Computed values

Compound & Space group & System & Theory & Remark & Computed band gap [eV] & experiment \\
\hline
ordered Ta$_{0.5}$Nb$_{0.5}$As$_{0.5}$P$_{0.5}$ & Pc & biaxially strained by +1.6% in the (010) plane & PBE & - & 0.00 & - \\
LuOF & R-3m & - & HSE06@PBE & - & 5.51 & - \\
TiO$_2$ & P4$_2$/nmc & - & GW (G0W0 from PBE) & - & 3.83 & TiO2 (anatase, I41/amd): band gap = 3.2 eV (bulk value) \\
WMoSe4 & P-6m2 & -1.6% biaxial strain in the (0001) plane & PBE0@PBE & - & 1.90 & Mo0.5W0.5Se2 (monolayer, P63/mmc): optical gap = 1.57 eV (monolayer, 300 K, photoluminescence) \\
IrNi$_2$Cu & I4/mmm & - & SCAN & - & 0.00 & - \\
V2S2SeTe & P3m1 & on the lattice of Sn2S2SeTe & LDA & - & 0.00 & - \\
SnSO4 & - & sheet & HSE06@PBE & - & 5.50 & - \\
ordered Hf$_{0.75}$Zr$_{0.25}$O$_2$ & P-42m & biaxially strained by -1.2% in the (001) plane & HSE06@PBE & - & 6.42 & - \\
ordered Ge$_{0.25}$Si$_{0.75}$ & Pmn2$_1$ & biaxially strained by +3% in the (010) plane & HSE06@PBE & doubtful: the step to a band edge, which was taken from another method's bands, may not hold here & 0.90 & - \\
MgY$_2$Se$_4$ & P-6m2 & - & MS2 & - & 1.88 & - \\
Sn$_2$C$_5$Si & R3m & - & PBE & - & 0.00 & - \\
Sc2AlN3 & P-3m1 & - & HSEsol & - & 1.36 & - \\